Calculated properties

We ran HSE06 hybrid DFT on monoclinic SrLi₂SiSSe₃ (No. 8) and found that its volume is 22.8 Å³ per atom. We ran DFT (PBEsol) on tetragonal Y₂AsN (No. 123) (under an applied pressure of 10 GPa) and found that its volume is 17.9 Å³ per atom. We ran DFT-LDA on tetragonal ordered Ba₀.₂₅Ca₀.₇₅O (No. 123) and found that its volume is 15.2 Å³ per atom. We ran DFT (PBEsol) on hexagonal BaPt₃Ga₂ (No. 191) and found that its volume is 18.7 Å³ per atom. We ran PET-OMat-S (machine-learned potential) on orthorhombic ordered Sn₀.₂Ge₀.₈ (No. 74) ((100)-plane biaxial strain: -1.2%) and found that its volume is 25.9 Å³ per atom. When Cs2AgBiBr6 (Fm-3m) is calculated with DFT-LDA, the volume is 33.6 Å³ per atom. We ran HSEsol on Y4Au3Li (P4/mmm) (+2.4% biaxial strain in the (001) plane) and found that its volume is 23.8 Å³ per atom. We ran HSE06 hybrid DFT on 2H-gold and found that its volume is 17.6 Å³ per atom. Experimentally, it has a volume of 17.77 Å³/atom (diffraction). When hexagonal boron triiodide (No. 176) (under an applied pressure of 6 GPa) is calculated with vdW-DF-C09, the volume is 27.9 Å³ per atom. Measurements on BI3 (P63/m) at ambient pressure find a volume of 38.48 Å³/atom (diffraction). We ran r2SCAN meta-GGA on orthorhombic CuSi₂P₃ (No. 44) and found that its volume is 17.8 Å³ per atom. We ran DFT (PBEsol) on Ta2Rh (I4/mcm) and found that its volume is 16.7 Å³ per atom. We ran r2SCAN-L on Ir3Ga2Al (P4/mmm) and found that its volume is 13.9 Å³ per atom. When trigonal ZrNiCuAl (No. 164) is calculated with BEEF-vdW, the volume is 15.3 Å³ per atom. When MgZnCd5Te7 (Cm) is calculated with DFT (PBEsol), the volume is 33.1 Å³ per atom. When monoclinic ordered In₀.₅Ga₀.₂₅Al₀.₂₅As₀.₂₅Sb₀.₇₅ (No. 8) is calculated with DFT (PBEsol), the volume is 29.9 Å³ per atom. We ran sX-LDA on tetragonal copper zinc silicon selenide (No. 121) and found that its volume is 21.0 Å³ per atom. We ran r2SCAN+D4 on Cs2Rb2BeAsP (R3m) and found that its volume is 39.6 Å³ per atom. When GeSiC (P3m1) (at 3 GPa) is calculated with DFT (PBEsol), the volume is 13.5 Å³ per atom. When Pd3Ag3Sn2 (P-6m2) is calculated with r2SCAN meta-GGA, the volume is 17.2 Å³ per atom. We ran HSEsol on rhombohedral Hf₃Ta₃Sn₂ (No. 155) and found that its volume is 19.7 Å³ per atom. We ran r2SCAN+rVV10 on monoclinic Mn₆SSe₂Te₃ (No. 6) (remark: not the ground state) and found that its volume is 27.9 Å³ per atom. We ran r2SCAN+SOC on monoclinic Na₂LaScSeS₃ (No. 6) and found that its volume is 23.6 Å³ per atom. When Cs4Cu4Te3Se (Cm) (-3% uniaxial strain along [100]) is calculated with PET-OMAD-S (machine-learned potential), the volume is 38.6 Å³ per atom. We ran r2SCAN meta-GGA on Mo2N (Pnnm) and found that its volume is 12.1 Å³ per atom. As measured, Mo2N (I41/amd) has a volume of 11.76 Å³/atom (diffraction).